Calculated properties

RuCu4 (R-3m, No. 166), same cell size and shape as NiCu4 by r2SCAN -> mean distance to the nearest neighbour 2.471 Å, mean distance from the Ru site to its 12 nearest neighbours 2.552 Å
InGaTe2 (P-6m2) by PBE+D3(BJ) -> elastic constant C33 33.93 GPa, elastic constant C44 12.41 GPa
HfTiCN (P3m1, No. 156) by PET-OMAD-S (machine-learned potential) -> lowest optical phonon at the zone centre (negative if imaginary) 194.8 cm⁻¹
HfW2S3Se3, sheet, both in-plane lattice constants changed by +0.5% by PBEsol (remark: without LO-TO splitting) -> top optical phonon 403 cm⁻¹
Y3Hf3CoHg2 (Amm2, No. 38), uniaxial strain ε = -1.6% along [010] by PBE -> density of states within about 0.2 eV of the Fermi level 1.269 states/eV per atom
NaLiCu2O4 (P-1), +1.5% biaxial strain in the (010) plane by PBE -> lattice constant a 3.492 Å, lattice constant b 5.124 Å, lattice constant c 5.326 Å, density 4.083 g/cm³, mean distance to the nearest neighbour 1.954 Å, shortest distance from Li to its first shell of neighbours 2.150 Å
Li2AgBi (F-43m, No. 216) by r2SCAN -> volume 19.6 Å³ per atom [expt.: volume = 19.10 Å³/atom (diffraction)]
InAl2Sb3 (P3m1, No. 156), at 4.5 gigapascals by r2SCAN (remark: without LO-TO splitting) -> top optical phonon 350 cm⁻¹